DFT results

compound	symmetry	case	observed	theory	remark	result
GaTa	Cmmm	uniaxial strain ε = -1.5% along [010]	-	LDA	-	density of states within about 0.2 eV of the Fermi level 0.357 states/eV per atom; mean Fermi velocity 5.929 10⁵ m/s; energy relative to the unstrained cell 1.688 meV/atom; uniaxial stress, positive in tension -2.228 GPa
BaSi	Cmcm	-	volume 30.97 Å³/atom (diffraction)	PBEsol	-	volume 30.5 Å³ per atom
FePt2Ni	P4/mmm	-	-	r2SCAN	-	net moment 1.29 μB per atom
Ni2CuAl	P3m1	-	Ni2CuAl (alloy, Pm-3m): formation enthalpy -155.6 kJ/mol, or -0.4032 eV/atom (high-temperature direct reaction calorimetry)	revPBE	doubtful: it includes the strain energy of another functional's geometry	energy of formation -0.33 eV per atom
CaMgZn4As4	P2/m	-3.6% (001) biaxial strain, out-of-plane dimension fixed	-	HSE06	-	calculated smallest direct gap 1.203 eV
AuInO3	C2/c	-1% biaxial strain in the (010) plane	-	PBE	-	strain normal to the (010) plane 0.431 %
monoclinic MnSb2S4	C2/m	+0.75% (001) biaxial strain	MnSb2S4 (C2/m): a = 12.747, b = 3.799, c = 15.106 Å (single crystal, single-crystal X-ray diffraction, on the paper's own axes); unstrained MnSb2S4 (Pnma): density 4.512 g/cm³ (single crystal, 295 K, X-ray density, single-crystal X-ray diffraction)	r2SCAN+rVV10	-	lattice constant a 12.66 Å; lattice constant b 3.830 Å; lattice constant c 14.94 Å; density 4.292 g/cm³; mean distance to the nearest neighbour 2.507 Å; shortest distance from Mn to its first shell of neighbours 2.490 Å
LaAgO2	R-3m	at 5 gigapascals	-	r2SCAN+D3(BJ)	-	calculated smallest direct gap 3.374 eV